Simulation summary

Zn3SeTe2 (space group Pmm2) by PBEsol => average electron effective mass 0.09 m_e
chalcopyrite CuBS2 by r2SCAN => a-axis length 4.987 angstrom, cell length c 9.043 angstrom, D_calc 4.089 g/cc, nearest-neighbor distance averaged over all atoms 2.027 angstrom, minimum distance from S to its nearest neighbors 1.949 angstrom, maximum distance from S to its first-shell neighbors 1.949 angstrom; vs lab value: a = 5.044, c = 8.947 Å (powder X-ray diffraction)
MgSe2 (space group R-3m), +3.6% biaxial strain in the (0001) plane, other dimensions held by r2SCAN => wavenumber of the lowest-lying optical phonon at the Brillouin zone centre (negative if imaginary) 85.55 cm^-1
MoPt (space group P4/mmm) by r²SCAN+rVV10 => mean atomic volume 15 Å3/atom
TiNiCuAl (space group F-43m), +0.5% biaxial strain in the (001) plane by PBEsol (remark: without LO-TO splitting) => ω_max(Γ) 316 cm^-1
Li2HgSiTe4 (space group I-42m) by HSE06 => mean atomic volume 30 Å3/atom
TaIrCu (space group Cmcm) by PBEsol => B_0 248 GPa
Mg2La2Au2Si3Ge (space group C2) by PET-MAD-S 1.6 (machine-learned potential) => mean atomic volume 20 Å3/atom
V4Mo (space group R-3m), at 16 GPa by HSE06 => calculated energy gap 0.0 eV
Ti2VPt (space group P4/mmm) by PBEsol => elastic stiffness constant C13 139.9 GPa, elastic stiffness constant C33 277.3 GPa, elastic stiffness constant C44 86.96 GPa, directionally averaged bare plasma frequency 5.068 eV, in-plane Drude plasma frequency 5.478 eV, unscreened plasma frequency along c 4.128 eV
MgNi3S4 (space group P-43m), +3% shear strain between [001] and [110] by PET-OMat-S (machine-learned potential) (remark: without LO-TO splitting) => ω_max(Γ) 447 cm^-1
CsYBiH (space group P3m1) by r2SCAN => D_calc 4.623 g/cc, nearest-neighbor distance averaged over all atoms 2.575 angstrom, a-axis length 5.078 angstrom, cell length c 6.945 angstrom, average distance from the Y site to its first coordination shell 2.061 angstrom